antiperovskite Co3PdN was studied in PBEsol, where its electronic density of states near the Fermi level (within about 0.4 eV) equals 1.095 states/eV per atom, its spin polarisation of the electronic states near the Fermi level equals -56.98 % and its maximum site-projected spin moment equals 1.485 μB. Experiment gives Co3PdN (Pm-3m) an ordered moment of 1.2 μB (film, for Co, magnetometry).
A neutral palladium-on-tin antisite in BaPd4SnP2 [P4/mmm, tetragonal] (32-atom simulation cell) was studied in optB88-vdW, where its electronic density of states near the Fermi level (within about 0.4 eV) equals 0.607 states/eV per atom.
Platinum on the gold site in BaAuGe [P2_13, cubic] (dopant: Pt, 25%) was studied in rev-vdW-DF2, where its electronic density of states near the Fermi level (within about 0.4 eV) equals 0.482 states/eV per atom.
Cu substituting for Pd in CaPdAgZn [R3m] (1 in 8) was studied in r2SCAN, where its electronic density of states near the Fermi level (within about 0.4 eV) equals 0.381 states/eV per atom.
Within HSE06, Hf substituting for Sc (next to 4 Au and 4 Cu) in Sc3Au2Cu [P-3m1] (16.7% Hf) is found to have an electronic density of states near the Fermi level (within about 0.4 eV) of 0.501 states/eV per atom.
Ti2SbTe2 [R-3m, rhombohedral] was studied in vdW-DF-C09, where its electronic density of states near the Fermi level (within about 0.4 eV) equals 0.788 states/eV per atom.
Ti2Cu3 [I4/mmm] was studied in HISS, where its electronic density of states near the Fermi level (within about 0.4 eV) equals 0.387 states/eV per atom, its spin polarisation of the electronic states near the Fermi level equals -3.63 % and its maximum site-projected spin moment equals 0.884 μB.
Within PBEsol, zirconium on the iridium site in B2 IrAl [Pm-3m, cubic] (sublattice concentration 1/16) is found to have an electronic density of states near the Fermi level (within about 0.4 eV) of 0.443 states/eV per atom.
Cadmium on the silver site in La3Pt7Ag2 [C2/m, monoclinic] (sublattice concentration 1/6) was studied in SG4 (remark: doubtful: the average over energy may be far from the value at the Fermi level itself, and can even change the other way), where its electronic density of states near the Fermi level (within about 0.4 eV) equals 0.562 states/eV per atom.
cubic Laves phase YbFe2 [Fd-3m] was studied in PBEsol+SOC (remark: 4f moments left out), where its electronic density of states near the Fermi level (within about 0.4 eV) equals 1.357 states/eV per atom, its maximum site-projected spin moment equals 2.162 μB and its largest magnitude of the atomic orbital moment μ_L equals 0.057 μB.
Sr2Pd4Sn3As [P-4m2, tetragonal] was studied in r2SCAN, where its electronic density of states near the Fermi level (within about 0.4 eV) equals 0.450 states/eV per atom.
Within r2SCAN+SOC, A15 Mo3Pt [Pm-3n, cubic] is found to have an electronic density of states near the Fermi level (within about 0.4 eV) of 0.925 states/eV per atom.
A neutral hafnium-site vacancy (site 2 of 3) in Hf3ZrTi2N6 [P1, triclinic] (36-atom simulation cell) was studied in HSE06, where its electronic density of states near the Fermi level (within about 0.4 eV) equals 0.239 states/eV per atom.
A neutral zinc-site vacancy in PtZn3 [Pm-3m, cubic] (32-atom simulation cell) was studied in rev-vdW-DF2, where its electronic density of states near the Fermi level (within about 0.4 eV) equals 0.316 states/eV per atom.
Co substituting for V in AlB2-type VB2 [P6/mmm] (25% Co) was studied in LDA, where its electronic density of states near the Fermi level (within about 0.4 eV) equals 0.479 states/eV per atom.
Within r2SCAN+D3(BJ)-ATM, a neutral silicon-site vacancy (site 2 of 7) in Ir2Pt6GeSi7 [Pm, monoclinic] (32-atom simulation cell) is found to have an electronic density of states near the Fermi level (within about 0.4 eV) of 0.233 states/eV per atom.
Within LDA, neutral carbon in an interstitial position in Ir7Ga [Fm-3m, cubic] (32-atom simulation cell) is found to have an electronic density of states near the Fermi level (within about 0.4 eV) of 0.826 states/eV per atom.
BaRhIrSn2 [P4/nmm] was studied in r2SCAN+SOC, where its electronic density of states near the Fermi level (within about 0.4 eV) equals 0.631 states/eV per atom.
La4As2TeS [Imma, orthorhombic] was studied in rMS-RPBEl, where its electronic density of states near the Fermi level (within about 0.4 eV) equals 0.414 states/eV per atom.
Within HISS, a neutral zirconium-on-hafnium antisite in Sc4Hf3ZrN8 [R-3m, rhombohedral] (32-atom simulation cell) is found to have an electronic density of states near the Fermi level (within about 0.4 eV) of 0.184 states/eV per atom.
Within LAK, RhCo3Al4 [P4/mmm] is found to have an electronic density of states near the Fermi level (within about 0.4 eV) of 0.413 states/eV per atom.
Within BLYP, titanium on the niobium site in Hf2NbSb [P4/mmm, tetragonal] (sublattice concentration 1/8) is found to have an electronic density of states near the Fermi level (within about 0.4 eV) of 0.752 states/eV per atom.
A neutral tantalum-site vacancy (8-fold site) in Ta8Ir [I4/mmm, tetragonal] (27-atom simulation cell) was studied in HSEsol, where its electronic density of states near the Fermi level (within about 0.4 eV) equals 0.733 states/eV per atom.
Indium on the iron site (next to 4 Fe and 4 Ga) in D03 Fe3Ga (sublattice concentration 1/24) was studied in PBEsol, where its electronic density of states near the Fermi level (within about 0.4 eV) equals 0.892 states/eV per atom, its spin polarisation of the electronic states near the Fermi level equals -25.49 %, its net magnetic moment of the simulation cell (spin only) equals 45.7 μB and its maximum site-projected spin moment equals 2.428 μB.